DFT results

formula & symmetry & observed & theory & result \\
\hline
Nb8Ir & I4/mmm & - & SevenNet-l3i5 (machine-learned potential) & G_VRH 23.89 GPa; VRH-averaged elastic modulus E 68.92 GPa; elastic stiffness coefficient c11 253.9 GPa; elastic stiffness coefficient c12 171.5 GPa; elastic stiffness coefficient c13 175.7 GPa; elastic stiffness coefficient c33 239.7 GPa \\
Cd2 Mg2 S1 Te5 Zn2 & C2 & - & SevenNet-0 (machine-learned potential) & G_VRH 12.55 GPa; VRH-averaged elastic modulus E 34.08 GPa; VRH Poisson's ratio 0.358; polycrystalline longitudinal sound velocity 3.461 km s⁻¹; polycrystalline transverse sound velocity 1.627 km s⁻¹; Debye temperature (elastic) 172.9 K \\
LiInS2 & R-3m & - & DFT-PBEsol & G_VRH 36.08 GPa; VRH-averaged elastic modulus E 88.49 GPa; elastic stiffness coefficient c11 125.7 GPa; elastic stiffness coefficient c12 35.93 GPa; elastic stiffness coefficient c13 24.20 GPa \\
Mg1 Sn1 Te2 & R-3m & - & PET-OMAD-S (machine-learned potential) & G_VRH 23.94 GPa; VRH-averaged elastic modulus E 60.96 GPa; elastic stiffness coefficient c11 73.96 GPa; elastic stiffness coefficient c12 23.83 GPa; elastic stiffness coefficient c13 34.83 GPa; elastic stiffness coefficient c33 68.74 GPa \\
Co2 Fe2 Mn1 Sc1 & Imm2 & - & MACE-MPA-0 (machine-learned potential) & G_VRH 57.03 GPa; VRH-averaged elastic modulus E 148.4 GPa; highest phonon frequency at q = 0 for the cell used in the calculation 291.6 cm⁻¹; ScMnFe4–ScMnCo4 mixing energy (F-43m endmembers as reference) -10.04 meV per atom; VRH Poisson's ratio 0.301; polycrystalline longitudinal sound velocity 5.424 km s⁻¹ \\
C1 Cu2 Ni6 & Fm-3m & - & PET-OMat-S (machine-learned potential) & G_VRH 72.36 GPa; VRH-averaged elastic modulus E 193.5 GPa; elastic stiffness coefficient c11 268.4 GPa; elastic stiffness coefficient c12 162.2 GPa; elastic stiffness coefficient c44 89.01 GPa; VRH Poisson's ratio 0.337 \\
Al1 Cr1 Mn1 & I4mm & - & MACE-MPA-0 (machine-learned potential) & G_VRH 98.92 GPa; VRH-averaged elastic modulus E 243.4 GPa; elastic stiffness coefficient c11 267.8 GPa; elastic stiffness coefficient c12 91.47 GPa; elastic stiffness coefficient c13 95.92 GPa; elastic stiffness coefficient c33 251.6 GPa \\
AlN & P42/mnm & AlN (P63mc): shear modulus 130 GPa (polycrystal, ultrasonic), Young's modulus 345 GPa (bulk value) & PET-OMAD-S (machine-learned potential) & G_VRH 92.02 GPa; VRH-averaged elastic modulus E 236.4 GPa; elastic stiffness coefficient c11 244.8 GPa; elastic stiffness coefficient c12 141.5 GPa; elastic stiffness coefficient c13 129.0 GPa; elastic stiffness coefficient c33 382.9 GPa \\